Simulation summary

Compound & Symmetry & Case & Method & Remark & Result & observed \\
\hline
rhombohedral Al₄C₃ & R-3m, No. 166 & -1.2% uniaxial strain along [11-20] & TASK & - & calculated smallest valence-to-conduction band gap at the same k-point 2.651 eV & - \\
Ti₃TaAl₄ & C2/m, No. 12 & - & BEEF-vdW & - & calculated bandgap energy 0.00 eV & - \\
WCo₂Ni & P4/mmm, No. 123 & - & PBEsol+SOC & doubtful: the average over energy may be far from the value at the Fermi level itself, and can even change the other way & electronic density of states near the Fermi level (within about 0.2 eV) 0.542 states/eV per atom & - \\
2H-ScCuO₂ & - & -2% uniaxial strain along [0001] & DD-r2SCANH & - & calculated smallest valence-to-conduction band gap at the same k-point 4.152 eV & unstrained ScCuO2 (3-layer polytype, R-3m): optical gap = 3.88 eV (powder, UV-vis absorption spectra) \\
zincblende AlN & - & -1% biaxial strain in the (001) plane & HSE03 & - & calculated bandgap energy 4.27 eV & unstrained AlN (zincblende, F-43m): band gap = 5.34 eV \\
CdGeIn4O8 & R3m & - & HSE & - & calculated smallest valence-to-conduction band gap at the same k-point 2.001 eV & - \\
Y₂ScInN₄ & P4/mmm, No. 123 & -1% biaxial strain in the (001) plane & M06-2X & doubtful & calculated bandgap energy 4.06 eV & - \\
ordered Mo₀.₄W₀.₆C & Amm2, No. 38 & - & MACE-MPA-0 (machine-learned potential) & - & V/N 10.3 Å³ per atom & - \\